Crystal  Symmetry  System  experiment  Theory  Remark  Result
InGaSc2N4  P-42m  on the lattice of InGaAl2N4  -  SevenNet-l3i5+D3(BJ) (machine-learned potential)  -  B0 264 GPa
Na₂MgGeO₄  C2/m  +3% (001) biaxial strain  -  PBE0@PBE  -  calculated band gap Eg 4.99 eV
TiZrNTe₂  -  free-standing 2D crystal  -  r2SCAN  doubtful  WF 4.52 eV
Na₄SrSe₂I₂  P4/mmm  -  -  PET-OMat-S (machine-learned potential)  -  shear modulus (VRH average) 5.77 GPa; Hill-averaged Young's modulus 15.54 GPa; second-order elastic constant C11 24.44 GPa; second-order elastic constant C12 15.16 GPa; second-order elastic constant C13 12.60 GPa; second-order elastic constant C33 23.02 GPa
CsPb₄As₃  P4/mmm  -  -  PET-OMat-S (machine-learned potential)  -  E_form -0.08 eV atom⁻¹
Pd₂GeSi  Pmc2₁  -  -  PBEsol  -  unit-cell edge length a 3.518 Å; lattice constant b 6.146 Å; length of lattice vector c 5.620 Å; ρ 8.568 g/cm3; mean nearest-neighbour (NN) spacing 2.452 Å
4H-SiC  P63mc  +1% uniaxial strain along [0001]  unstrained SiC (R3m): volume = 10.33 Å³/atom (diffraction)  GFN1-xTB (tight binding)  -  cell volume per atom 11.4 A^3/atom
hexagonal diamond Si  -  uniaxially strained by +0.5% along [1-100]  unstrained Si (4-layer polytype, P63/mmc): highest zone-centre phonon = 516 cm⁻¹ (powder, Raman at room temperature)  SCC-DFTB (tight binding)  without LO-TO splitting  top zone-centre optical mode 508 1/cm
Cd3SeTe2  Imm2  -  -  PET-MAD-S 1.6 (machine-learned potential)  -  B0 40 GPa
H-LaBO₃  P2₁/m  -  -  HSE06  -  calculated band gap Eg 6.22 eV
Sn2PbSi5  Cmm2  -  -  r2SCAN  -  density of states N(E) averaged over approximately EF ± 0.2 eV 0.047 states/eV per atom
Sc₂InAlN₄  R-3m  -  -  PBE  -  calculated band gap Eg 1.37 eV